Simulation summary

[rSCAN] K2AgAs in Cmcm (remark: doubtful: it includes the strain energy of another functional's geometry): formation energy per atom = -0.47 eV/atom
[GGA-PBE] InAlS3 in R3c (remark: doubtful: it includes the strain energy of another functional's geometry): formation energy per atom = -0.75 eV/atom
[r2SCAN+rVV10] Zr2Sc4VTe2 in Amm2 (remark: doubtful: it includes the strain energy of another functional's geometry): formation energy per atom = -0.62 eV/atom
[SevenNet-l3i5 (machine-learned potential)] Sr2ZrTiO6 in I4/m: formation energy per atom = -3.18 eV/atom
[MACE-MPA-0 (machine-learned potential)] PtCoAl in I4mm: formation energy per atom = -0.48 eV/atom
[GGA-PBE] CuO (copper monoxide) in P42/mmc (remark: doubtful: it includes the strain energy of another functional's geometry): formation energy per atom = -0.56 eV/atom; vs lab value: CuO (C2/c): formation enthalpy = -156 kJ/mol (298 K, NIST-JANAF thermochemical tables)
[GGA-PBE] rock salt titanium(IV) carbide in Fm-3m: formation energy per atom = -0.89 eV/atom; vs lab value: formation enthalpy = -43.9 kcal/mol (cubic face-centered)
[LDA] La3NbO7 in Cmcm: formation energy per atom = -3.65 eV/atom